DFT results

At the DFT-PBEsol level, Hf2V [P-6m2] shows a calculated band gap of 0.0 eV.
Experimentally, W0.75Mo0.25S2 (alloy, P63/mmc) has a band gap of 2.27 eV (1 layer, 300 K, scanning tunnelling spectroscopy). According to HSE06@PBE, ordered W0.75Mo0.25S2 [Pmm2, No. 25] (-1.5% equibiaxial strain in (010), other strain components zero) has a calculated band gap of 1.3 eV.
According to DFT-PBEsol, a two-dimensional (2D) nanosheet of Br6 Cd1 Ni2 (uniaxial strain ε_yy = -2%, y in-plane and ⊥ shortest lattice vector) has a calculated band gap of 0.8 eV.
At the RPBE level, ordered Hf0.25Zr0.25Ti0.5O2 [Pm, No. 6] (+2% [001] uniaxial strain) shows a calculated band gap of 3.4 eV.